Formula & Space group & System & Functional & Remark & Result & experimental value \\
\hline
Sr$_{8}$MgIn$_{2}$ & Immm & - & DFT-PBEsol & - & V/N 39.9 Å^3/atom & - \\
LaY$_{3}$As$_{4}$ & Cmmm & neutral antisite La on the Y sublattice (site 1 of 2), 32 atoms/cell & DFT-HSE06 & - & density of states within about 0.4 eV of the Fermi energy 0.064 states/eV per atom & - \\
Nb5Mo4 & I4/mmm & (101) surface, 12.1 Å film & DFT-HSE06 & - & calculated VBM–CBM gap 0.00 eV & - \\
ordered Al$_{2}$Se$_{1.5}$S$_{1.5}$ & Cm & - & r2SCAN+rVV10 & - & formation enthalpy -1.13 eV per atom & - \\
NiIn6Bi2 & P31m & neutral Bi interstitial, 27-atom cell, from the pure elements & DFT-HSE06 & doubtful: it includes the strain energy of another functional's geometry & energy of formation 0.46 eV & - \\
BaMg$_{6}$Zn$_{4}$ & P$\bar{6}$m2 & - & DFT-r2SCAN & - & unit cell dimension a 7.818 Å; lattice constant c 4.539 Å & - \\
ScZr$_{4}$N$_{4}$(001) surface & I4/m & 4.5 Å thick film & DFT-r2SCAN & - & mean nearest-neighbour (NN) spacing 2.186 Å; film thickness measured between the outermost atomic centers 2.388 Å; closest atom–atom distance 2.171 Å & - \\
InAlBSb$_{3}$ & Cm & - & DFT-PBEsol & - & V/N 26.5 Å^3/atom & - \\
Sn$_{4}$CdHg$_{3}$S$_{8}$ & P$\bar{3}$m1 & - & DFT-PBEsol & - & formation enthalpy -0.25 eV per atom & - \\
Ni$_{2}$BiS & Pmma & 2D slab, 2 layers thick & vdW-DF2 & - & density of states within about 0.2 eV of the Fermi energy 0.574 states/eV per atom & - \\
Ti$_{5}$Mn$_{4}$Fe(101) surface & P4/mmm & 8.6 Å thick film & DFT-r2SCAN & doubtful & net magnetization 0.61 Bohr magnetons per atom & - \\
MgLa2HfO6 & P21/c & N substituting for O (site 1 of 3), 1 in 24 & optB86b-vdW & doubtful: it includes the strain energy of another functional's geometry & substitution energy E$_{sub}$ 5.61 eV & - \\
AgCuAlGaSe$_{4}$ & Pm & - & DFT-r2SCAN & - & orientationally averaged effective hole mass (harmonic average) 0.274 m_e; Hill-averaged shear modulus G$_{H}$ 21.82 GPa; isotropic Young's modulus in the Voigt–Reuss–Hill (VRH) scheme 58.79 GPa; ΔE$_{mix}$ vs. Amm2 AgCuAl$_{2}$Se$_{4}$ and Amm2 AgCuGa$_{2}$Se$_{4}$ 0.667 meV/atom; Hill-averaged Poisson ratio 0.347; longitudinal acoustic velocity (polycrystalline average) 4.224 km/s & - \\
Po & Pm-3m & (110) surface, 11.7 Å film & HSE12s & - & calculated VBM–CBM gap 0.00 eV & bulk Po (Pm-3m): band gap 0 eV (metallic, no gap) \\
TiCo$_{4}$Cu & F$\bar{4}$3m & neutral antisite Co on the Ti sublattice, 24-atom supercell, elemental reference states & r2SCAN+rVV10 & doubtful & energy of formation 1.89 eV & - \\
cubic zinc telluride & - & vanadium incorporated on the Zn sublattice, with 25% vanadium & DFT-HSE06 & doubtful & calculated maximum bandgap in the neighbourhood of the Fermi energy 0.853 eV; calculated HOMO-LUMO energy gap ΔE$_{HL}$ 0.853 eV & undoped ZnTe (F-43m): band gap 2.26 eV \\
In$_{5}$NP$_{2}$As$_{2}$(010) surface & Cm & 6.1 Å thick film & HISS & - & EA 4.01 eV & - \\
In8TeS2Se5 & Pm & sheet, 1 layer & HISS & doubtful & IP 6.61 eV & - \\
HfZrS$_{2}$Se$_{2}$ & P2$_{1}$/m & 2D slab, 2 layers thick & r2SCAN+D3(BJ)-ATM & - & IP 6.21 eV & - \\
Fe5Co & P-3m1 & (11-20) surface, 7.9 Å film & MACE-MPA-0 (machine-learned potential) & - & specific surface energy 2.50 J m-2 & - \\
YNi2Zn4 & P42/mnm & (001) surface, 6.0 Å film & MACE-MPA-0 (machine-learned potential) & - & specific surface energy 1.28 J m-2 & - \\
Ti$_{4}$Nb$_{2}$Mo(001) surface & P$\bar{1}$ & 6.0 Å thick film & DFT-r2SCAN & - & specific surface energy 2.26 J m-2 & - \\
NaMg$_{2}$AlS$_{4}$ & I$\bar{4}$2m & In incorporated on the Al sublattice, 1 in every 8 substituted & DFT-r2SCAN & - & substitution energy E$_{sub}$ 1.53 eV & - \\
Ba$_{2}$SrB$_{2}$O$_{6}$ & C2/m & neutral vacancy on the B sublattice, 33-atom supercell, elemental reference states & DFT-PBEsol & - & energy of formation 10.74 eV & - \\